DFT results

compound & symmetry & system & experiment & functional & calculated smallest direct gap [eV] \\
\hline
wurtzite aluminium phosphide & - & - & AlP (F-43m): smallest direct gap = 3.56 eV (300 K) & HSE06 & 3.231 \\
rock-salt potassium fluoride & - & external pressure of 2.5 GPa & KF (NaCl structure, Fm-3m) at ambient pressure: band gap = 11.0 eV (approximate value) & HSE06@PBE & 8.687 \\
ordered W$_{0.5}$Mo$_{0.5}$SeTe & P3m1 & uniaxial strain ∥ [1-100]: +1.6% & - & HSE06@PBE & 1.160 \\
4H-silicon carbide & - & uniaxial strain ∥ [0001]: -1% & unstrained SiC (cubic, F-43m): smallest direct gap = 6.0 eV (300 K) & PBE+D3(BJ) & 3.476 \\
cesium hexachlorotellurate & Fm-3m & at the lattice parameters of Rb$_2$TeCl$_6$ & - & LDA & 2.635 \\
MgBeO$_2$ & P3m1 & uniaxial strain ∥ [1-100]: +1.5% & - & GW (G0W0@PBE) & 6.948 \\
La2PbHfO6 & R-3 & at 3 GPa & - & PBE & 2.576 \\
Ge$_2$HfSiN$_4$O$_2$ & P1 & under uniaxial strain of +2% in the [010] direction, other dimensions fixed & - & HSE06@PBE & 3.997 \\
Ca$_3$SnI$_8$ & P3m1 & +1% (0001) biaxial strain & - & GLLB-SC & 3.478 \\
ordered Rb$_{0.5}$Li$_{0.5}$Ta$_{0.5}$Nb$_{0.5}$O$_3$ & R3m & - & - & revTPSS & 2.694 \\
SiO2 & P6222 & +1.5% uniaxial strain along [1-100], other dimensions held & unstrained SiO2 (P42/mnm): optical gap = 8.75 eV (single crystal, 290 K, optical absorption threshold) & PBE+D3(BJ) & 5.831 \\
titanium(IV) sulfide & Pca2$_1$ & - & - & HSE06 & 1.296 \\
ordered Mg$_{0.5}$Zn$_{0.5}$WO$_4$ & P2 & - & - & HSE06@PBE & 4.942 \\
ordered In$_{0.5}$Al$_{0.5}$YN$_2$ & P3m1 & +1% (0001) biaxial strain & - & WC & 1.105 \\
rock-salt lead(II) telluride & Fm-3m & +0.8% (111) biaxial strain & unstrained PbTe (rocksalt, Fm-3m): smallest direct gap = 0.32 eV (300 K, direct) & GW (G0W0@PBE) & 0.889 \\
α-cristobalite-like carbon dioxide & P4$_1$2$_1$2 & - & - & HSEsol & 8.986 \\
ZrPtS$_2$Se$_2$ & - & nanosheet & - & HSE06@PBE & 1.796 \\
ordered CuIn$_{0.5}$Ga$_{0.5}$Te$_2$ & I-4 & uniaxial strain ∥ [001]: +1.5% & CuIn0.5Ga0.5Te2 (alloy, I-42d): band gap = 1.27 eV (film, optical absorption) & PBE0 & 1.707 \\
ScLuAl2O6 & Pmma & at 2 GPa & - & PBE & 3.750 \\
zinc-blende germanium carbide & - & under uniaxial strain of +3.6% in the [111] direction, other dimensions fixed & - & HSE06+D3(BJ)-ATM & 3.677 \\
bismuth telluride chloride & P6$_3$mc & uniaxial strain ∥ [0001]: +1.5% & BiTeCl (P63mc): band gap = 0.77 eV (an absorption edge that doping may raise slightly, at 5 K, by infrared transmission, on thin flakes) & HSEsol & 1.817 \\
ScTaO4 & P-4m2 & - & - & r²SCAN & 3.519 \\
ferroelectric LiNbO3 & R3c & +2.4% uniaxial strain along [11-20] & unstrained LiNbO3 (R3c): smallest direct gap = 4.3 eV (single crystal, 298 K, direct transition) & LDA & 3.316 \\
ordered WS$_{0.5}$Se$_{1.5}$ & P-3m1 & external pressure of 1 GPa & - & PBE & 1.109 \\